{"compound": "Zr4N3", "space_group": "#2", "system": "Ti_Zr defect (5-fold site), 1 of 16 replaced", "method": "r2SCAN+SOC", "mean density of states in a window of roughly ±0.4 eV centred on EF [states/eV per atom]": 0.372}
{"compound": "SrCaSi", "space_group": "F-43m", "method": "SOGGA", "theoretical largest Eg near the Fermi energy [eV]": 0.292, "theoretical gap between the highest occupied and lowest unoccupied levels [eV]": 0.292}
{"compound": "HNiOF", "space_group": "R3m", "system": "neutral O vacancy, 28-atom cell", "method": "DD-PBE0", "theoretical largest Eg near the Fermi energy [eV]": 5.048, "theoretical gap between the highest occupied and lowest unoccupied levels [eV]": 5.048, "total spin magnetic moment of the cell [Bohr magnetons]": 14, "highest spin moment of any atom [Bohr magnetons]": 1.757}
{"compound": "Ti2MnSe3S3", "space_group": "#8", "method": "rVV10", "volume [Å3/atom]": 20.6}
{"compound": "HfO2", "system": "(110) film, about 11 Å thick, with Se for the outermost O", "method": "DFT-PBEsol", "work function φ [eV]": 3.88}
{"compound": "NbSn2", "space_group": "#140", "experimental value": "NbSn2 (Fddd): volume 22.12 Å³/atom (diffraction)", "method": "PET-OMat-S (machine-learned potential)", "volume [Å3/atom]": 22.9}
{"compound": "BaSr3Rh2H10", "space_group": "#25", "method": "DFT-r2SCAN", "formation energy from the elements [eV atom⁻¹]": -0.65}
{"compound": "Mg3PdAu", "space_group": "#63", "system": "(110) face, 9.0-Å-thick slab", "method": "DFT (LDA)", "remark": "doubtful", "mean density of states in a window of roughly ±0.2 eV centred on EF [states/eV per atom]": 0.404}
{"compound": "Ni3GeTe2", "space_group": "#194", "system": "free-standing 2D crystal, 1L nanosheet", "method": "rVV10", "cleaving energy [J/m^2]": 0.57}
{"compound": "BaIn2O4", "space_group": "P21/m", "system": "Tl substituting for In (site 1 of 2), 1 in 8", "method": "r2SCAN+SOC", "substitution energy E_sub [eV]": 2.72}
{"compound": "Zr5Pb3Sb", "space_group": "#193", "system": "Zr_Pb⁰ defect, 36-atom supercell, elemental reference states", "method": "rev-vdW-DF2", "remark": "doubtful: it includes the strain energy of another functional's geometry", "ΔEf [eV]": 1.44}
{"compound": "CaPtPb2O6", "space_group": "#65", "system": "Ca_Pb⁰ defect, 30-atom supercell, elemental reference states", "method": "DFT-r2SCAN", "ΔEf [eV]": -3.45}
{"compound": "CdZn4S2Se3", "space_group": "#44", "system": "F_S defect (next to 4 Zn), 1 of 6 replaced", "method": "DFT-PBEsol", "substitution energy E_sub [eV]": 0.15}
{"compound": "Ru5Pt4", "space_group": "#139", "method": "PET-OMAD-S (machine-learned potential)", "remark": "without LO-TO splitting", "highest-frequency Γ mode without LO–TO splitting [cm^-1]": 237}
{"compound": "BiSF", "space_group": "#186", "system": "(11-20) face, 4.0-Å-thick slab", "method": "HISS", "theoretical bandgap energy [eV]": 3.63}
{"compound": "MgPtSn", "space_group": "P-62m", "system": "Al substituting for Pt (next to 3 Mg and 6 Sn), 1 in 9", "method": "DFT-PBEsol", "mean density of states in a window of roughly ±0.4 eV centred on EF [states/eV per atom]": 0.339}
{"compound": "Ta3Nb2V2N7", "space_group": "#156", "method": "r2SCAN0", "remark": "doubtful", "theoretical largest Eg near the Fermi energy [eV]": 0.204, "theoretical gap between the highest occupied and lowest unoccupied levels [eV]": 0.204}
{"compound": "Ni4Cu3Zn", "space_group": "#139", "system": "(100) face, 7.9-Å-thick slab", "method": "HISS", "remark": "doubtful: the cells may be in different spin or electronic states, so their differences needn't come from the stated change", "work function φ [eV]": 4.79}
{"compound": "UCuSb2", "space_group": "#129", "method": "rVV10", "net magnetic moment μ [μB per atom]": 0.59}
{"compound": "AISe", "space_group": "#156", "experimental value": "AgInSe2 (I-42d): formation enthalpy -241.8 kJ/mol", "method": "DFT (LDA)", "remark": "doubtful: it includes the strain energy of another functional's geometry", "formation energy from the elements [eV atom⁻¹]": -0.26}
{"compound": "InAlSe2", "space_group": "#160", "system": "O_i⁰ defect, 28-atom supercell, elemental reference states", "method": "DFT-PBEsol", "ΔEf [eV]": -2.43}
{"compound": "Fe3Co4Ni5", "space_group": "#10", "system": "V_Ni⁰ defect (site 1 of 3), 24-site supercell", "method": "DFT-r2SCAN", "mean density of states in a window of roughly ±0.4 eV centred on EF [states/eV per atom]": 0.667, "spin polarisation of the electronic states near the Fermi level [%]": -58.80, "total spin magnetic moment of the cell [Bohr magnetons]": 37.91, "highest spin moment of any atom [Bohr magnetons]": 3.096}
{"compound": "Ba2Sr3In5Sn", "space_group": "#187", "system": "V_Sr⁰ defect (5-fold site), 33-site supercell", "method": "r2SCAN+SOC", "mean density of states in a window of roughly ±0.4 eV centred on EF [states/eV per atom]": 0.453}
{"compound": "La2PbI2", "space_group": "#166", "method": "HSE06+D3", "theoretical smallest direct gap [eV]": 0.825}
{"compound": "Zn2AlGa3Se8", "space_group": "#166", "method": "GW (G0W0@HSE06)", "theoretical bandgap energy [eV]": 1.63}
{"compound": "FePt2Au", "space_group": "#166", "system": "(11-20) face, 5.5-Å-thick slab", "method": "DFT-HSE06", "net magnetic moment μ [μB per atom]": 1.00}
{"compound": "La2CoPtO6", "space_group": "#14", "system": "(010) face, 11.6-Å-thick slab", "method": "HISS", "theoretical bandgap energy [eV]": 2.05}
{"compound": "BaCaS2", "space_group": "#194", "system": "(11-20) face, 6.2-Å-thick slab", "method": "DFT-HSE06", "mean distance to the closest neighbouring atom [Å]": 2.795, "distance between the top and bottom atomic planes of the slab [Å]": 4.521, "shortest interatomic contact [Å]": 2.698}
{"compound": "alpha-nickel(II) molybdate", "system": "Au_Mo defect (site 2 of 2), 1 of 4 replaced", "experimental value": "undoped NiMoO4 (C2/m): optical gap 2.81 eV (powder, UV-Vis diffuse reflectance)", "method": "DFT-HSE06", "theoretical largest Eg near the Fermi energy [eV]": 0.819, "theoretical gap between the highest occupied and lowest unoccupied levels [eV]": 0.819, "total spin magnetic moment of the cell [Bohr magnetons]": 7, "highest spin moment of any atom [Bohr magnetons]": 1.729}
{"compound": "La4PSeS2", "space_group": "#119", "method": "SevenNet-l3i5 (machine-learned potential)", "Hill-averaged shear modulus GH [GPa]": 32.71, "VRH-averaged elastic modulus E [GPa]": 85.60, "highest zone-center phonon frequency of the computed cell [cm^-1]": 251.9, "energy of mixing ΔE_mix (reference states: La4PSe3 and La4PS3, both in space group I4/mmm) [meV per atom]": 10.25, "Poisson's ratio (Hill)": 0.308, "polycrystalline P-wave velocity [km/s]": 4.570}
{"compound": "TiRuFeGe", "space_group": "#216", "system": "Si_Ge defect, 1 of 8 replaced", "method": "DFT-HSE06", "substitution energy E_sub [eV]": -0.80}
{"compound": "Cu2CrS4", "space_group": "P-42m", "system": "sheet, 1 layer", "method": "r2SCAN+rVV10", "formation energy from the elements [eV atom⁻¹]": -0.42}